Calculated properties

compound  symmetry  case  method  remark  calculated smallest valence-to-conduction band gap at the same k-point [eV]  observed
6H-silicon carbide  P6₃mc  +2.4% (112̄0) biaxial strain, out-of-plane dimension fixed  PBE  -  3.016  unstrained SiC (cubic, F-43m): smallest direct gap 6.0 eV (300 K)
cubic boron arsenide  -  at 6 GPa  HSE06@PBE  -  4.151  BAs (zinc blende, F-43m) at ambient pressure: smallest direct gap 4.12 eV (300 K, spectroscopic ellipsometry)
rock-salt tin monoselenide  Fm3̄m  -  LDA  doubtful: the gap is so narrow that the bands may be crossed or inverted  0.029  SnSe (Pnma): smallest direct gap 1.3 eV
rock-salt silver(I) bromide  Fm3̄m  -  GW (G₀W₀@PBE)  -  3.891  AgBr (phase not stated): smallest direct gap 4.44 eV (4.2 K, exciton peak plus binding energy, optical absorption)
LiPN₂  I4̄2d  -  PBE0@PBE  -  6.675  -
cubic perovskite KTO  -  (001) plane strained biaxially by -1.2%  GW (G₀W₀@PBE)  -  4.155  unstrained KTaO3 (Pm-3m): smallest direct gap 4.35 eV (single crystal, spectroscopic ellipsometry)
rock-salt CaS  Fm-3m  at 2 GPa  GW (G₀W₀@PBE)  -  4.873  CaS (NaCl structure, Fm-3m) at ambient pressure: smallest direct gap 5.34 eV (2 K, at X)
Sr₂NBr (strontium nitride bromide)  R3̄m  -  HSE06@PBE  -  3.056  -
zinc-blende aluminum arsenide  -  -2.4% (110) biaxial strain, out-of-plane dimension fixed  r²SCAN  -  2.930  unstrained AlAs (zincblende, F-43m): smallest direct gap 2.95 eV (300 K)
Li₃Sb (lithium antimonide)  Fm3̄m  -1.6% strain applied along the [110] axis  PBEsol  -  2.452  Li3Sb (Fm-3m): smallest direct gap 3.1 eV (film, optical)
diamond (carbon)  -  at 5 GPa  GW (G₀W₀@PBE)  -  7.415  C (diamond, Fd-3m) at ambient pressure: smallest direct gap 7.3 eV (298 K)
fluorite CdF2  Fm-3m  on the lattice of CaF2  HSE06@PBE  -  5.582  unstrained CdF2 (Fm-3m): smallest direct gap 8.4 eV
cubic gallium(III) phosphide  -  -  GW (G₀W₀@PBE)  -  2.771  smallest direct gap 2.78 eV (zincblende, 300 K, at zone centre)
zinc-blende aluminium phosphide  -  -  GW (G₀W₀@PBEsol)  -  4.143  smallest direct gap 3.6 eV (298 K)
MoSi2-type OsAl₂  -  -  GW (G₀W₀@PBEsol)  -  1.886  -
Al₃PSb₂  I4̄m2  strained +2.25% in shear between [001] and [100]  revPBE+D3(BJ)  -  0.889  -
PbZnS₂  P4̄m2  -  r²SCAN  -  1.941  -
rock-salt barium sulphide  -  -  HSE06  -  3.232  smallest direct gap 3.94 eV (NaCl type, single crystal, 2 K, direct gap at X point)
zinc aluminate spinel  Fd3̄m  uniaxial [001] strain of +2.4%, laterally clamped  PBEsol+D3  -  3.817  -
In2AlN3  P3m1  -  GLLB-SC  -  1.143  -
rock-salt lead(II) telluride  -  +2.25% (001) biaxial strain, out-of-plane dimension fixed  PBEsol  -  0.717  unstrained PbTe (rocksalt, Fm-3m): smallest direct gap 0.32 eV (300 K)
spinel magnesium orthogermanate  -  (001) plane strained biaxially by +1.5%  HSE06@PBE  -  4.978  Mg2GeO4 (spinel, Fd-3m): optical gap 5.1 eV (film, spectroscopic ellipsometry)
cubic cadmium selenide  F4̄3m  (001) plane strained biaxially by -1%  HSEsol  -  1.428  unstrained CdSe (sphalerite, F-43m): band gap 1.7 eV (300 K, direct)
ordered Mg₀.₅Zn₀.₅O  P4̄m2  +1.6% (100) biaxial strain, out-of-plane dimension fixed  HSE06@PBE  -  3.582  Mg0.5Zn0.5O (alloy, P63mc): band gap 4.5 eV (film)